Within r²SCAN+rVV10, MgCa2Te3 (Cmc2_1) is found to have a calculated least direct gap of 2.77 eV.
SrLiSb (Pnma) was studied in HSE06 hybrid DFT, where its calculated least direct gap equals 1.18 eV and its calculated band gap with spin-orbit coupling equals 1.00 eV.
Within HSE06 hybrid DFT, CaAlBO4 (I-4) is found to have a calculated least direct gap of 7.04 eV.
TiHf2O6 (Pbcn) was studied in HSE06 hybrid DFT, where its calculated least direct gap equals 5.15 eV and its calculated band gap with spin-orbit coupling equals 5.12 eV.
Within HSE06 hybrid DFT, Si3C5 (P-43m) is found to have a calculated least direct gap of 2.35 eV.
Within HSE06 hybrid DFT, In2GeTe6 (C2/c) is found to have a calculated least direct gap of 1.38 eV.
CoNiNaO4 (C2/m) was studied in r²SCAN+U+rVV10, where its calculated least direct gap equals 0.95 eV.
Within HSE06 hybrid DFT, PbBi2O4 (R-3m) is found to have a calculated least direct gap of 3.17 eV.
BeLu2O4 (Pnma) was studied in HSE06 hybrid DFT, where its calculated least direct gap equals 5.64 eV.
ordered Cd0.5Zn0.5Te (R3m) was studied in HSE06+D3, where its calculated least direct gap equals 1.79 eV, its calculated band gap with spin-orbit coupling equals 1.48 eV, its density equals 5.91 g/cm³ and its energy above competing phases equals 20 meV/atom.
Within HSE06 hybrid DFT, Ba2CdTi2O7 (P-421m) is found to have a calculated least direct gap of 5.40 eV, a calculated band gap with spin-orbit coupling of 5.18 eV, a density of 4.56 g/cm³ and an energy above competing phases of 16 meV/atom.
NbCu2CsSe2S2 (P-4) was studied in HSE06 hybrid DFT, where its calculated least direct gap equals 2.65 eV.
Within HSE06 hybrid DFT, LiMnO4 (Cmcm) is found to have a calculated least direct gap of 2.64 eV.
Within HSE06 hybrid DFT, SrGeO3 (Pm-3m) is found to have a calculated least direct gap of 2.85 eV and a calculated band gap with spin-orbit coupling of 2.12 eV. As measured, SrGeO3 (Pm-3m) has a smallest direct gap of 3.5 eV (cubic perovskite) and a band gap of 2.7 eV (cubic perovskite).
Within HSE06 hybrid DFT, HfZnO3 (R-3c) is found to have a calculated least direct gap of 5.24 eV, a density of 8.17 g/cm³ and an energy above competing phases of 80 meV/atom.
InScSe2 (R-3m) was studied in HSE06 hybrid DFT, where its calculated least direct gap equals 1.45 eV and its calculated band gap with spin-orbit coupling equals 0.45 eV.
Al3SbTe3 (Pmn2_1) was studied in HSE06 hybrid DFT, where its calculated least direct gap equals 2.01 eV and its calculated band gap with spin-orbit coupling equals 1.50 eV.
SiOS3 (P1) was studied in HSE06 hybrid DFT, where its calculated least direct gap equals 4.00 eV.
Ag3DyTe3 (R-3) was studied in HSE06 hybrid DFT (remark: 4f levels left out), where its calculated least direct gap equals 1.74 eV.
Within HSE06 hybrid DFT, AlLiSi2As4 (I-4) is found to have a calculated least direct gap of 1.76 eV and a calculated band gap with spin-orbit coupling of 1.69 eV.
Within HSE06 hybrid DFT, MgLaCsTe3 (Cmcm) is found to have a calculated least direct gap of 2.69 eV, a density of 4.52 g/cm³ and an energy above competing phases of -6 meV/atom.
Within HSE06 hybrid DFT, BeZnMg2Te4 (I-4) is found to have a calculated least direct gap of 3.11 eV, a calculated band gap with spin-orbit coupling of 2.81 eV, a density of 4.47 g/cm³ and an energy above competing phases of 27 meV/atom.
Within HSE06 hybrid DFT, tungstic oxide (Pnma) is found to have a calculated least direct gap of 3.01 eV and a density of 7.00 g/cm³. As measured, WO3 (P21/c) has a smallest direct gap of 3.5 eV (direct optical gap, photoelectrochemical). As measured, WO3 (monoclinic, P21/c) has a density of 7.2 g/cm³.
ZrW2O8 (P213) was studied in HSE06 hybrid DFT, where its calculated least direct gap equals 5.27 eV and its calculated band gap with spin-orbit coupling equals 5.17 eV. As measured, it has a band gap of 4.0 eV (powder) and an optical gap of 4.0 eV (at an unstated temperature).
Zn2Ge3O8 (Cmc21) was studied in r2SCAN meta-GGA, where its calculated least direct gap equals 2.49 eV.
Within r2SCAN meta-GGA, sodium tetratungstate (P-1) (NM calculation) is found to have a calculated least direct gap of 2.87 eV.
Within HSE06 hybrid DFT, Be3MgTe4 (Pmn2_1) is found to have a calculated least direct gap of 3.04 eV and a calculated band gap with spin-orbit coupling of 2.75 eV.
Within HSE06 hybrid DFT, Ga8Sb3Se8 (P-3) is found to have a calculated least direct gap of 1.07 eV and a calculated band gap with spin-orbit coupling of 0.94 eV.
ScCu3S3 (P-31m) was studied in HSE06 hybrid DFT, where its calculated least direct gap equals 2.17 eV. Experiment gives ScCu3S3 (trigonal, P-3) a band gap of 1.86 eV (thermal gap from conductivity).
InScS2 (R-3m) was studied in r²SCAN+rVV10, where its calculated least direct gap equals 1.47 eV.
HgRb2H4 (Fddd) was studied in r2SCAN meta-GGA, where its calculated least direct gap equals 2.87 eV.
TcTiZr3HfSe12 (P1) was studied in HSE06 hybrid DFT, where its calculated least direct gap equals 0.88 eV.